DFT results

At the DFT-r2SCAN level, Sn9Si (R3m) shows a volume of 34 A^3/atom. According to vdW-DF3-opt1, rhombohedral ordered CaS0.5Se0.5 (#160) has a volume of 24 A^3/atom. At the SevenNet-0+D3(BJ) (machine-learned potential) level, monoclinic NbLaO4 (#13) shows a volume of 14 A^3/atom. In experiments on NbLaO4 (C2/c), the volume is 13.95 Å³/atom (diffraction). According to DFT-HSE06, Ga5SbAs4 (I-4m2) has a volume of 24 A^3/atom. At the rMS-RPBEl level, cubic Cs3TeO4F (#215) shows a volume of 30 A^3/atom. At the DFT-HSE06 level, orthorhombic TaLiO3 (#65) shows a volume of 13 A^3/atom. Measurements on TaLiO3 (R3c) find a volume of 10.57 Å³/atom (293 K, diffraction). At the rVV10 level, triclinic C2F6O3 (#2) (at p = 4.5 GPa) shows a volume of 10 A^3/atom. As measured, C2F6O3 (P-1) at ambient pressure has a volume of 12.73 Å³/atom (diffraction). According to BEEF-vdW, orthorhombic Ga2MgPdLa (#22) has a volume of 21 A^3/atom. At the DFT-PBEsol level, monoclinic IrV (#12) shows a volume of 13 A^3/atom. In the lab, IrV (P4/mmm) shows a volume of 14.00 Å³/atom (diffraction). At the DFT-PBEsol level, cubic IrSrRbH6 (#216) shows a volume of 13 A^3/atom. At the DFT-r2SCAN level, KLiSnS2 (C2/m) shows a volume of 27 A^3/atom. According to DFT-HSE06, rhombohedral ordered PbSnSe0.5Te1.5 (#160) (ε_biax = -1% in the (0001) plane) has a volume of 32 A^3/atom.